Simulation summary

tetragonal WNb₃ (P4/mmm); DFT-PBEsol; lowest ω_opt(Γ) (< 0 if imaginary): 152.1 cm-1
tetragonal ScAu₂ (I4/mmm); DFT-PBEsol; D_calc: 13.63 g/cm^3; nearest-neighbor distance averaged over all atoms: 2.850 Å; a: 3.508 Å; c: 8.691 Å; ⟨d_NN⟩ (Sc site, 10-fold coordination): 2.872 Å; vs expt.: a = 3.508, c = 8.725 Å (MoSi2 type)
tetragonal ordered Ba₀.₅Ca₀.₅TiO₃ (P4/mmm); DFT (LDA); calculated minimum direct band gap: 2.095 eV
rhombohedral AuLiI₂ (R3m); PET-OMat-S (machine-learned potential); elastic stiffness constant C44: 4.86 GPa; Voigt-Reuss-Hill Poisson ratio ν_VRH: 0.367; longitudinal wave speed c_L in a polycrystal: 2.304 km/s; transverse sound velocity v_t of the polycrystalline aggregate: 1.056 km/s; elastic Debye temperature θ_D: 109.4 K
rhombohedral ordered GeSe₀.₄Te₀.₆ (R3̄m); DFT (r2SCAN) (remark: doubtful: the gap is so narrow that the bands may be inverted); CBM effective mass: 0.09 m₀
orthorhombic ordered PbS₀.₅Se₀.₅ (Pmm2); revPBE; ΔH_f: -0.6 eV per atom
SiGe (Pm), -2% uniaxial strain along [001]; DFT-PBEsol; longest Si bond length in the first coordination shell: 2.414 Å; average transverse strain: 0.440 %
LiNbO3 (P21/c); DFT-PBEsol; atomic volume: 12 Å³ per atom; vs expt.: LiNbO3 (R3c): volume 10.62 Å³/atom (293 K, diffraction)